Computed values

Task: estimate the the RPA on the volume (on r²SCAN's orbitals) result for PdH (Fm-3m).
Answer: RPA equilibrium volume 8.55 Å³ per atom
When it is measured, the volume is 8.52 Å³/atom (diffraction).

Q: What does the RPA on the volume (on PBEsol's orbitals) give for NaBaAlWO6 (P1)?
A: The RPA equilibrium volume is 13.55 Å³ per atom.